[LAK] TiBr4 (Pa-3): calculated band gap Eg = 3.04 eV
[HSEsol] SiI4 (Pa-3): calculated lowest direct bandgap = 3.89 eV
[r2SCAN] monticellite (CaMgSiO4): formation energy per atom = -3.22 eV per atom; vs lab value: formation enthalpy -2251.3 kJ/mol (monticellite, 298 K)
[r2SCAN] orthorhombic Re2P (Pnma): G_iso = 196 GPa, orientation-averaged Young's modulus = 488 GPa, isotropic Poisson's ratio = 0.243, elastic constant C11 = 673 GPa, elastic constant C12 = 214 GPa, elastic constant C13 = 203 GPa
[PBEsol] rhombohedral SnP2S6 (R3): volume per atom = 22.9 Å3/atom
[r2SCAN] cubic Bi4Ge3O12 (I-43d): G_iso = 45.7 GPa, orientation-averaged Young's modulus = 109 GPa, elastic constant C11 = 121 GPa, elastic constant C12 = 26.4 GPa, elastic constant C13 = 26.4 GPa, elastic constant C33 = 121 GPa; vs lab value: C11 115.8 GPa (single crystal, 298 K), C12 27 GPa (single crystal, 298 K)
[vdW-DF2] ZB InP: lattice parameter along the a axis = 6.108 Å; vs lab value: a = 5.86 Å (zinc blende, powder XRD)
[HSE06+D3] Nb4AlC3 MAX phase: formation energy per atom = -0.71 eV per atom
[PBE] cubic YbB6 (Pm-3m): formation energy per atom = -0.41 eV per atom
[B3LYP] MnP-type NiSi (Pnma): G_iso = 92.9 GPa, orientation-averaged Young's modulus = 233 GPa, isotropic Poisson's ratio = 0.252, elastic constant C11 = 269 GPa, elastic constant C12 = 133 GPa, elastic constant C13 = 88.8 GPa; vs lab value: NiSi (Pnma): Young's modulus 132 GPa (average for polycrystalline thin film)
[HSEsol] monoclinic BaGa2Si2O8 (C2/c): ε(0) = 7.9; vs lab value: BaGa2Si2O8 (phase not stated): static permittivity 7.6 (ceramic, at microwave frequency)
[G0W0 from PBE] orthorhombic TlHgCl3 (Pnma), on the r2SCAN+rVV10 structure: calculated band gap Eg = 4.03 eV; vs lab value: band gap 2.74 eV (single crystal, 292 K, optical absorption edge)
[r2SCAN+D4] B1 LiCl (remark: without LO-TO splitting): highest Γ-point phonon frequency = 200 cm-1; vs lab value: LiCl (Fm-3m): highest zone-centre phonon 201 cm⁻¹ (film, far-infrared transmission)
[B3LYP] orthorhombic Pb3(B3O7)(NO3) (Pnma), on the r2SCAN structure: calculated lowest direct bandgap = 4.87 eV
[vdW-DF3-opt2] cubic BaTiO3 (Pm-3m): elastic constant C33 = 310 GPa, elastic constant C44 = 126 GPa, elastic constant C66 = 126 GPa; vs lab value: C44 108 GPa (cubic, single crystal, paraelectric phase)
[r2SCAN+rVV10] orthorhombic LaInO3 (Pnma): formation energy per atom = -2.86 eV per atom